Simulation summary

At the mBEEF level, Bi2OS2 (space group Cmc21) shows an atomic volume of 23.2 Å³ per atom.
At the r2SCAN meta-GGA level, HfSnO₄ (space group P2₁/m) shows an atomic volume of 11.5 Å³ per atom.
At the DFT (PBEsol) level, KRbTlI₃ (space group C2/c) shows an atomic volume of 44.0 Å³ per atom.
According to MS-PBEl, Y₅SbBi₄ (space group Immm) has an atomic volume of 31.1 Å³ per atom.
At the r2SCAN+D3(BJ) level, ZnBiI (space group Cmcm) shows an atomic volume of 35.8 Å³ per atom.
At the r2SCAN meta-GGA level, elemental tin (space group P6̄2m) shows an atomic volume of 27.0 Å³ per atom. Experiment gives Sn (I41/amd) a volume of 27.05 Å³/atom (diffraction).
At the DFT-LDA level, SnGe8Pb3 (space group Pmm2) (at 0.5 GPa) shows an atomic volume of 27.4 Å³ per atom.
According to GFN1-xTB (tight binding), 4H-carborundum (space group P6₃mc) (-2.4% biaxial strain in the (0001) plane) has an atomic volume of 10.9 Å³ per atom. As measured, unstrained SiC (R3m) has a volume of 10.35 Å³/atom (diffraction).
At the DFT (PBEsol) level, ordered Ta₀.₅Nb₀.₅GeSi (space group Amm2) shows an atomic volume of 15.2 Å³ per atom.
At the r2SCAN meta-GGA level, ordered In₀.₅Ga₀.₅As₀.₅P₀.₅ (space group P4̄m2) (-1.5% uniaxial strain along [001]) shows an atomic volume of 24.1 Å³ per atom.
At the OFR2 level, VRh (space group P4/mmm) shows an atomic volume of 13.3 Å³ per atom. Measurements on it find a volume of 13.58 Å³/atom (diffraction).
According to DFT-LDA, CuC₂As₃ (space group Cmcm) has an atomic volume of 15.2 Å³ per atom.
According to MS1, H4NF (space group P63mc) (at 6 GPa) has an atomic volume of 8.1 Å³ per atom. When H4NF (P63mc) at ambient pressure is measured, the volume is 10.17 Å³/atom (diffraction).
According to DFT (PBEsol), barium zinc oxide (space group Cmcm) (+2% biaxial strain in the (010) plane) has an atomic volume of 15.5 Å³ per atom. Measurements on unstrained BaZnO2 (P3121) find a volume of 16.84 Å³/atom (diffraction).
At the B1WC level, PbTi₂SnO₆ (space group R3m) shows an atomic volume of 12.2 Å³ per atom.
At the GFN1-xTB (tight binding) level, Pt (space group Fm-3m) (+3% uniaxial strain along [001]) shows an atomic volume of 17.3 Å³ per atom. Experiment gives unstrained Pt (Fm-3m) a volume of 15.08 Å³/atom (diffraction).